{"compound": "1.4 µm, 1×10¹⁵ cm⁻³ doped Al4AsSb3 layer", "method": "band-to-band tunnelling in the simulated diode, from HSE06-matched PBE bands", "remark": "an upper limit", "log10 of the tunnelling current at breakdown [A/cm²]": -20}
{"compound": "Ir on BO2-ended BaZrO3 at −2% strain", "method": "LDA", "dead layer [Å of SiO₂]": 0.519, "work of separation [J/m²]": 3.11}
{"compound": "AuCaSn(311) slab", "space_group": "F-43m", "method": "r2SCAN meta-GGA", "surface energy [J/m²]": 0.9}
{"compound": "Ac2La3Ni6Si6", "space_group": "I4/mmm", "method": "r2SCAN+rVV10", "density [g/cm³]": 7.05, "energy above competing phases [meV/atom]": 43, "cohesive energy [eV/atom]": 5.33, "states at Fermi level [per eV per atom]": 0.71}
{"compound": "F4K2Pd", "space_group": "I4/mmm", "method": "r2SCAN+rVV10", "formation energy [eV per atom]": -2.4}
{"compound": "Rb2STe2", "space_group": "Cc", "method": "r2SCAN+rVV10", "formation energy [eV per atom]": -0.9}
{"compound": "NV⁻ defect in cubic SiC containing 2.75% carbon-13 and 1% silicon-29", "method": "r2SCAN hyperfine tensors in a cluster-correlation expansion", "Ramsey time T2* [µs]": 0.920, "Hahn-echo time T2 [ms]": 1.41}
{"compound": "Cd2Ta2O7", "space_group": "Fd-3m", "method": "r2SCAN+rVV10", "volume [Å³ per atom]": 13, "experimental value": "volume 12.71 Å³/atom (diffraction)"}
{"compound": "InPPt5", "space_group": "P4/mmm", "method": "r2SCAN meta-GGA", "formation energy [eV per atom]": -0.5}
{"compound": "AlInS3", "space_group": "Cc", "method": "r2SCAN meta-GGA", "calculated band gap [eV]": 2.9}
{"compound": "SrCaO2", "space_group": "R-3m", "method": "r2SCAN meta-GGA", "hole self-trapping energy [eV]": 0.31, "depth of the self-trapped hole's level [eV]": 1.10}
{"compound": "Na4O4TeW", "space_group": "I41/amd", "method": "the learned potential PET-MAD, at its own relaxed structure and not DFT's", "volume, as a learned potential alone relaxes it [Å³ per atom]": 23.68, "formation energy, as a learned potential alone relaxes it [eV per atom]": -1.887, "energy above rivals, as a learned potential alone relaxes it [meV per atom]": 99}
{"compound": "KSrTaO4", "space_group": "I4mm", "method": "r2SCAN meta-GGA", "formation energy [eV per atom]": -3.0}
{"compound": "CdTaAsO6", "space_group": "P312", "method": "r2SCAN+rVV10, averaged at 300 K", "mean hole mass [mₑ]": 2.39}
{"compound": "ZrO2: monoclinic ZrO2 with 1 C and 2 Y added, and 2 Zr removed, structure d99a09", "method": "PBEsol", "energy from the start [eV]": -0.97}
{"compound": "C2La2Te", "space_group": "P21/c", "method": "r2SCAN+rVV10", "magnetic moment [μB per atom]": 0.0}